Crystal & Symmetry & System & Functional & Remark & Result & observed \\
\hline
CdZnSe2 & R3m & +2% biaxial strain in the (0001) plane & GGA-PBEsol & - & lowest zone-centre optic mode frequency (negative when imaginary) 41.90 cm^-1 & - \\
Ge2SbGaTe5 & P3m1 & +0.5% biaxial strain in the (0001) plane & rev-vdW-DF2 & - & volume 28.4 Å³ per atom & - \\
O5VW & Pmn21, orthorhombic & spin-restricted & r²SCAN & doubtful: it includes the strain energy of another functional's geometry & energy relative to the ferromagnetically initialized configuration 338.6 meV per V atom & - \\
AuCl3Li2 & P-3m1, trigonal & - & GGA-PBEsol & - & theoretical density 4.925 g/cm3; average nearest-neighbour interatomic distance 2.583 angstrom; a-axis length 3.660 angstrom; c-axis length 9.219 angstrom; average Li-site bond length (6 nearest neighbors) 2.554 angstrom & - \\
wurtzite SiGe & P63mc & +1% biaxial strain in the (0001) plane & GGA-PBEsol & doubtful: the gap is so narrow that the bands may be inverted & harmonic average of the effective mass of holes over crystal directions 0.161 mₑ & - \\
ordered In0.25Ga0.75N & Pm, monoclinic & uniaxially strained by -1% along [010] & SCAN & - & harmonic average of the effective mass of holes over crystal directions 0.374 mₑ; strain energy per atom 1.194 meV atom⁻¹; uniaxial stress (tension positive) -2.601 GPa & - \\
Al2Ba & Fd-3m, cubic & - & PET-OMat-S (machine-learned potential) & - & volume 26.0 Å³ per atom & - \\
pseudobrookite MgO5Ti2 & - & - & GFN1-xTB (tight binding) & - & volume 9.9 Å³ per atom & volume 11.37 Å³/atom (diffraction) \\
ordered MgCl1.5Br0.5 & P3m1, trigonal & - & PET-OMat-S+D3(BJ) (machine-learned potential) & - & elastic constant C44 7.70 GPa & - \\
BaINSr & R3m, rhombohedral & - & GGA-PBE & - & CBM effective mass 0.54 mₑ & - \\
Au3Ga3Hf2 & Amm2, orthorhombic & uniaxially strained by -0.8% along [001] & GGA-PBEsol & - & a-axis length 4.638 angstrom; unit-cell parameter b 5.963 angstrom; c-axis length 9.906 angstrom; theoretical density 14.03 g/cm3; average nearest-neighbour interatomic distance 2.811 angstrom; shortest Ga–neighbor distance in the first coordination shell 2.806 angstrom & - \\
AsPZn3 & P-6m2, hexagonal & - & SevenNet-l3i5 (machine-learned potential) & - & lowest zone-centre optic mode frequency (negative when imaginary) -41.23 cm^-1 & - \\
ordered MoSe0.5S1.5 & - & two-dimensional crystal, ε_biax = +0.8% in plane & HSE06@PBE & - & E_vac − E_CBM 3.89 eV & - \\
AlNi & R-3m, rhombohedral & uniaxially strained by -1.6% along [1-100] & MEAM (force field) & - & volume 12.8 Å³ per atom & unstrained AlNi (Pm-3m): volume 11.96 Å³/atom (diffraction) \\
Al2CdHfO6 & P-3m1, trigonal & +3% biaxial strain parallel to (0001) & GW (G0W0 from PBE) & - & calculated band-gap energy 3.31 eV & - \\
ordered Sn0.125Si0.375Ge0.5 & Cm, monoclinic & Cm-type order, 46% pairs of dissimilar atoms & GFN1-xTB (tight binding) & - & volume 24.1 Å³ per atom & - \\
CoGe2Ni3Si2 & Pm, monoclinic & +1% biaxial strain parallel to (001) & SevenNet-l3i5 (machine-learned potential) & - & strain energy per atom 1.268 meV atom⁻¹; average in-plane stress (σ_xx + σ_yy)/2 (tensile > 0) 1.582 GPa & - \\
ScNbO4 & P-4m2 & at 6 GPa & GGA-PBE & - & volume 10.5 Å³ per atom & - \\
CdZnSeTe & R3m & +1.6% biaxial strain in the (0001) plane, other dimensions held & PET-MAD-S 1.6 (machine-learned potential) & - & lowest zone-centre optic mode frequency (negative when imaginary) 39.68 cm^-1 & - \\
Mo2NbNi & Fm-3m, cubic & keeping the TiNbMo2 lattice & GGA-PBE & doubtful & mean Fermi speed 2.003 10⁵ m/s & - \\
Ga6In6S2Se9Te & P31m, trigonal & - & PBE+D3(BJ) & - & volume 27.0 Å³ per atom & - \\
Cr2MoO9 & P4/mmm, tetragonal & at 2.5 gigapascals & GGA-PBEsol & doubtful & D(E) averaged from about 0.4 eV below to about 0.4 eV above E_F 0.474 states/eV per atom & - \\
Cr2N5Nb3 & C2/m, monoclinic & - & GGA-PBEsol & - & net magnetic moment μ 0.53 μ_B/atom & - \\
CsI6RbSn & F-43m, cubic & - & PBE+D3(BJ) & - & volume 43.1 Å³ per atom & - \\
CoFe3NiPd & Amm2, orthorhombic & uniaxially strained by -1.5% along [001] & GGA-PBEsol & - & volume 11.6 Å³ per atom & - \\
ClPb2Sb & P3m1, trigonal & - & GGA-PBE & - & lowest zone-centre optic mode frequency (negative when imaginary) 38.20 cm^-1 & - \\
rutile IrO2 & - & -1.5% biaxial strain parallel to (001) & GGA-PBEsol & - & volume 10.4 Å³ per atom & unstrained IrO2 (P42/mnm): volume 10.68 Å³/atom (diffraction) \\
ordered In0.75Al0.25P0.5As0.5 & Cm, monoclinic & +3% biaxial strain parallel to (100) & HSE06@PBE & - & calculated band-gap energy 0.92 eV & - \\
Ag3CuPd2Sn2 & Amm2, orthorhombic & - & GGA-PBEsol & - & theoretical density 10.49 g/cm3; average nearest-neighbour interatomic distance 2.791 angstrom; a-axis length 4.577 angstrom; unit-cell parameter b 5.908 angstrom; c-axis length 9.799 angstrom; average Pd-site bond length (12 nearest neighbors) 2.863 angstrom & - \\
ordered In0.5Al0.5P0.5Sb0.5 & Pmm2, orthorhombic & -1% biaxial strain parallel to (001) & revPBE+D3(BJ) & - & lowest zone-centre optic mode frequency (negative when imaginary) 55.40 cm^-1 & - \\
Co3Cs2K2O5 & P-1, triclinic & - & PBE+U & - & E_f -1.34 eV/atom & - \\
Cu2O & Pn-3m & - & PBE+D3 & - & volume 12.9 Å³ per atom & volume 12.96 Å³/atom (diffraction) \\